Formula & Space group & System & Theory & Remark & Result & experiment \\
\hline
Ti$_{4}$Pt$_{4}$In$_{2}$BiSb & No. 82 & - & HSE06 & - & V/N 19.9 A^3/atom & - \\
TiNiCoAl & No. 216 & - & SCAN & - & calculated E$_{gap}$ 0.00 eV & - \\
Ra$_{2}$MgF$_{6}$ & No. 139 & same cell size and shape as Ba$_{2}$MgF$_{6}$ & rSCAN & - & calculated direct gap E$_{g}$,dir 7.613 eV & - \\
Zn6SeSTe4 & No. 23 & -0.8% biaxial strain in the (010) plane & HSE06 & - & calculated direct gap E$_{g}$,dir 1.328 eV; strain energy 1.057 meV/atom; direction-averaged in-plane stress σ$_{ip}$ (positive for tension) -0.898 GPa & - \\
RbKCaH$_{4}$ & No. 107 & - & BLYP & - & calculated E$_{gap}$ 3.50 eV & - \\
low cristobalite (silicon dioxide) & - & +1% equibiaxial strain in (001) & Tersoff (force field) & - & V/N 15.5 A^3/atom & unstrained SiO2 (P41212): volume = 14.27 Å³/atom (diffraction) \\
HfTi$_{3}$S$_{8}$ & No. 166 & - & r2SCAN & - & V/N 20.5 A^3/atom & - \\
SrIn2O4 & C2 & - & r2SCAN & - & calculated E$_{gap}$ 1.80 eV & SrIn2O4 (tunnel structure, Pnma): band gap = 3.6 eV \\
ZrTiS2Se2 & P3m1 & - & r2SCAN+rVV10 & - & mass density 4.379 g/cc; average nearest-neighbour interatomic distance 2.538 Å; a-axis lattice constant 3.618 Å; unit-cell parameter c 24.16 Å; mean distance d$_{avg}$ of the 6 nearest atoms from the Zr site 2.605 Å & - \\
LaGa$_{6}$Al & No. 123 & - & BEEF-vdW & doubtful & DOS within ~0.2 eV of E$_{F}$ 0.406 states/eV per atom & - \\
MgHf$_{2}$Au$_{3}$ & No. 123 & pressurized to 7.5 GPa & r2SCAN & - & DOS within ~0.2 eV of E$_{F}$ 0.680 states/eV per atom & - \\
NbTi$_{2}$Se$_{6}$ & No. 148 & - & r2SCAN+D3(BJ)-ATM & - & V/N 22.1 A^3/atom & - \\
WMo$_{2}$Co$_{2}$ & No. 107 & - & r2SCAN & - & a-axis lattice constant 3.119 Å; unit-cell parameter c 14.10 Å; mass density 11.96 g/cc; average nearest-neighbour interatomic distance 2.572 Å; average distance from Co to its 14 nearest neighbors 2.738 Å & - \\
VCrPt$_{4}$ & No. 47 & - & AM05 & - & magnetic moment per atom 0.23 μ_B/atom & - \\
CdSn$_{2}$O$_{2}$Br$_{2}$ & No. 12 & - & LDA & - & hole conductivity effective mass (directional harmonic mean) 0.851 m_e & - \\
BaAg2 & P6/mmm & - & HSE06 & - & Debye temperature Θ$_{D}$ from the average sound velocity 161.8 K & - \\
Hf$_{2}$NbCN$_{2}$ & No. 139 & - & PBEsol & - & calculated E$_{gap}$ 0.00 eV & - \\
germanium(II) oxide & No. 31 & - & r2SCAN+rVV10 & - & calculated direct gap E$_{g}$,dir 2.037 eV & - \\
CuTaAl$_{6}$ & No. 123 & same cell size and shape as TiTaAl$_{6}$ & PBEsol+SOC & - & DOS within ~0.2 eV of E$_{F}$ 0.514 states/eV per atom & - \\
Mg$_{4}$GaSn & No. 123 & - & HSE06 & doubtful: it includes the strain energy of another functional's geometry & formation energy per atom -0.15 eV atom⁻¹ & - \\
CdYSn2 & P4/mmm & - & LDA & - & softest optical mode frequency at q = 0 (negative if unstable) 84.65 cm^-1 & - \\
CdAl$_{4}$Sb$_{4}$Te & No. 160 & - & HSE06 & doubtful & electron effective mass 0.18 m_e & - \\
Nb$_{2}$Ru & No. 164 & - & r2SCAN & - & DOS within ~0.2 eV of E$_{F}$ 0.433 states/eV per atom & - \\
Cd5S2Se3 & R3m & - & r2SCAN & - & V/N 27.4 A^3/atom & - \\